DFT results

Cd2Mg2NaP3 in R-3m, #166 / r2SCAN (remark: without LO-TO splitting) / top optical phonon 378 cm-1
CsPbSb in P63mc, #186 / PBEsol (remark: doubtful) / mean electronic relative permittivity 13.23 / lattice thermal conductivity along the c axis at 300 K 0.849 W/(m K) / long-wavelength refractive index (mean over directions) 3.637
CSeTiZr in P-6m2, #187 / HSE06 / density of states within about 0.2 eV of the Fermi level 0.203 states/eV per atom
Si2TaZr in P21/m, #11 / PBEsol / bulk modulus 180 GPa
AgAlZr in P-6m2, #187, -1.5% uniaxial strain along [0001] / MACE-MPA-0 (machine-learned potential) (remark: without LO-TO splitting) / top optical phonon 282 cm-1
AcCuO6Te in P312, #149 / AM05 (remark: doubtful: the gap is so narrow that the bands may be inverted) / hole mass (harmonic mean over directions) 4.509 m_e
K2Se4TaTl in I-42m, #121, on the lattice of Rb2TlTaSe4 / r2SCAN+D3(BJ)-ATM / calculated band gap 2.48 eV
ordered Mg0.2Hg0.8S0.2Te0.8 in I-4m2, #119 / N12 / volume 32.9 Å³/atom
AuLaOS2 in P21, #4 / r2SCAN / energy of formation -1.49 eV/atom
MgAg2Cu in I4/mmm, +1.2% biaxial strain in the (110) plane / LDA / volume 15.2 Å³/atom
ordered Cd0.75Zn0.25Te in Pmm2, #25 / Stillinger-Weber (force field) / lowest optical phonon at the zone centre (negative if imaginary) 53.10 cm⁻¹
Ge2LaNi2Ti in P-3m1, #164 / r2SCAN / density of states within about 0.2 eV of the Fermi level 0.588 states/eV per atom / Drude plasma energy (mean over directions) 3.139 eV / Drude plasma energy (in the basal plane) 3.051 eV / Drude plasma energy (along c) 3.310 eV / resistivity times mean free path, ρλ (mean over directions) 18.15 10⁻¹⁶ Ω m² / resistivity times mean free path, ρλ (in the basal plane) 18.66 10⁻¹⁶ Ω m²
Cu2PtTi in P4/mmm, #123, on the lattice of HfPtCu2 / OFR2 / net moment 0.27 μB/atom
Ag in Fm-3m, -1.5% biaxial strain in the (111) plane / HSE06 / calculated band gap 0.00 eV; vs experimental value: unstrained Ag (Fm-3m): band gap 0 eV (a metal, no gap)
SrPdAuSiGe in C2 / r2SCAN+SOC / volume 19.7 Å³/atom
ordered Hg0.5Zn0.5S in Cm, #8 / PBEsol / lowest optical phonon at the zone centre (negative if imaginary) 24.73 cm⁻¹
As2Ga2InP in Cm, #8 / PET-OMAD-S (machine-learned potential) / bulk modulus 64 GPa
TaCo4Al5 in P4/mmm / HSE06 / density of states within about 0.2 eV of the Fermi level 0.268 states/eV per atom
Al2ILiS3 in Cm, #8 / r2SCAN / volume 23.8 Å³/atom
Ag5Sr in P6/mmm, #191, -1.5% biaxial strain in the (11-20) plane / r2SCAN / lowest optical phonon at the zone centre (negative if imaginary) 51.09 cm⁻¹
O2SrZn in Pnma, #62, at 4 GPa / HSE06 / calculated band gap 4.00 eV; vs experimental value: O2SrZn (Pnma): band gap 3.95 eV (nanostructure, optical absorption edge)
GaKS2 in I4/mcm, #140 / HSE06+BSE / binding energy of the lowest direct exciton 0.603 eV / refractive index at 589 nm with excitons 2.308
ClFLu2O6S2 in Pm, #6 / r2SCAN / static permittivity 7.2
ordered Mg0.5Zn0.5S in I-42d, #122 / HSE06 / calculated band gap 3.94 eV
OSrTeZn in P63mc, #186 / HSE06 / calculated smallest direct gap 2.890 eV
Ga2N4ScY in C2/m, #12 / MACE-MPA-0 (machine-learned potential) / volume 12.0 Å³/atom
ordered RhSn1.5Ge0.5 in Fmm2, #42 / r2SCAN / density of states within about 0.2 eV of the Fermi level 0.376 states/eV per atom
ordered ScGa0.5Al0.5 in Pmma, #51 / MS2 / calculated band gap 0.00 eV
PbInFeF6 in P3m1 / PBEsol (remark: without LO-TO splitting) / top optical phonon 485 cm-1
Al2Cd2Se5 in P-3m1, #164 / LDA / mean electron mass 0.12 m_e
WRu5Al4 in P4/mmm / BEEF-vdW / density of states within about 0.2 eV of the Fermi level 0.732 states/eV per atom
BaMnSi in P4/nmm, #129 / rVV10 / density of states within about 0.2 eV of the Fermi level 0.784 states/eV per atom / spin polarisation near the Fermi level -32.35 % / shear modulus (Hill average) 14.83 GPa / Young's modulus (Hill average) 38.13 GPa / elastic constant C11 69.23 GPa / elastic constant C12 19.02 GPa